According to HSE06, Zr2Hf2PtSe10 in P3m1 (+1.5% uniaxial strain along [11-20], other dimensions held) has a calculated smallest direct gap of 1.402 eV.

At the HSEsol level, OCl2 in I41/amd (at 0.5 GPa) shows a calculated smallest direct gap of 3.066 eV.

At the HSE06+D3 level, C10H10Br4N2Pt in C2/m (+1.5% shear strain between [001] and [010]) shows a calculated smallest direct gap of 1.779 eV, an energy relative to the unstrained cell of -0.053 meV/atom and a shear stress of 0.028 GPa.

At the HSE06 level, MgPbZn2Se4 in I-42m shows a calculated smallest direct gap of 2.598 eV and a hole mass (harmonic mean over directions) of 0.729 m_e.

At the HSE12s level, HfPtS3Te in P3m1 (+4.5% uniaxial strain along [0001]) shows a calculated smallest direct gap of 1.644 eV and a median energy of the optical transitions of 3.719 eV.

According to HSE06, La3Cu3Bi4 in I-43d (+1% uniaxial strain along [110]) has a calculated smallest direct gap of 0.577 eV.

At the LDA level, a 2D sheet of TiS2 (remark: doubtful: the gap is so narrow that the bands may be crossed or inverted) shows a calculated smallest direct gap of 0.355 eV.

According to HSE06, Zn3AsCl2Br in Pm has a calculated smallest direct gap of 2.152 eV.

At the r2SCAN+D3(BJ) level, CSe2 in Cmce (at 3 GPa) shows a calculated smallest direct gap of 1.679 eV.

At the optB86b-vdW level, C4H6N2O4 in P-1 shows a calculated smallest direct gap of 3.067 eV.

At the r2SCAN+rVV10 level, PtSe2 in R-3m shows a calculated smallest direct gap of 0.903 eV.

According to CAM-B3LYP, C20H13Br2P in P-1 has a calculated smallest direct gap of 6.653 eV.

At the SOGGA11-X level, KNa2P in Pmmn shows a calculated smallest direct gap of 2.288 eV.

According to HSE06, AgI3 in R-3m has a calculated smallest direct gap of 1.130 eV.

According to HSE06, BaSeCl in C2/m has a calculated smallest direct gap of 2.960 eV and a hole mass (harmonic mean over directions) of 2.343 m_e.

According to HSE06+D3, SbICl6 in P-42_1m has a calculated smallest direct gap of 1.444 eV.

According to HSE06+D3(BJ), C2N2O6S2 in C2/c (at 3 GPa) has a calculated smallest direct gap of 5.331 eV.

According to HSE06, CuSnCl3 in Pm has a calculated smallest direct gap of 3.435 eV.

At the GW (G0W0@r2SCAN) level, HZnOF in Pmn21 shows a calculated smallest direct gap of 5.800 eV.

According to M06-SX, SrMoS4 in I41/amd (+1.5% biaxial strain in the (001) plane) has a calculated smallest direct gap of 2.207 eV.

As measured, BaSnO3 (cubic perovskite, Pm-3m) at ambient pressure has a smallest direct gap of 3.1 eV (single crystal, optical transmission). At the HSE06 level, BaSnO3 in R-3 (at 10 GPa) shows a calculated smallest direct gap of 5.240 eV.

Experimentally, KO3Cl (P21/m) has a band gap of 8.0 eV (reflection and photoemission yield spectra). At the TPSS level, monoclinic KO3Cl shows a calculated smallest direct gap of 5.723 eV.

At the GW (G0W0@r2SCAN) level, BaSrPb in P4/nmm (on the lattice of BaCaPb) shows a calculated smallest direct gap of 0.514 eV.

At the HSE06 level, CaPbHgO2Cl2 in Cm shows a calculated smallest direct gap of 3.939 eV, a shear modulus (Hill average) of 16.96 GPa, a Young's modulus (Hill average) of 45.03 GPa, a Poisson's ratio (Hill average) of 0.328, a longitudinal speed of sound in a polycrystal of 3.270 km/s and a transverse speed of sound in a polycrystal of 1.656 km/s.